Calculated properties

DFT-HSE06 run on tetragonal Mg₂SnSiN₄ (I-4) finished: calculated lowest direct bandgap = 3.73 eV
DFT-r2SCAN run on orthorhombic SrCaZn (Pnma) finished: net magnetic moment μ = 0.00 μ_B/atom
DFT-r2SCAN run on rhombohedral Ca₂Cu₁₂Zn₅ (R-3m) finished: net magnetic moment μ = 0.00 μ_B/atom
Boltzmann equation in r2SCAN run on orthorhombic AgCu₂AsS₄ (Pmn2₁), temperature: 300 finished: r2SCAN BTE lattice thermal conductivity at 300 K, averaged over x, y and z = 1.38 W m⁻¹ K⁻¹, average phonon broadening relative to mode frequency at 300 K from the BTE with the r2SCAN functional = 4.52 %, wave-like tunneling fraction of the lattice thermal conductivity at 300 K from the Boltzmann transport equation with r2SCAN = 9.92 %
r2SCAN+rVV10 run on orthorhombic LaScO3 (Pnma) finished: B_0 = 171 GPa
DFT-HSE06 run on SrAl4O7 (C2/c) finished: volume = 13.1 Å³ per atom; vs measured: volume = 13.03 Å³/atom (diffraction)
DFT-HSE06 run on BeZnGe2Sb4 (I-42m) finished: ρ_calc = 5.47 g/cm^3, decomposition energy (negative if stable) = 29 meV per atom
DFT-r2SCAN run on orthorhombic TiMnZnGa (Pmmm) finished: volume = 14.8 Å³ per atom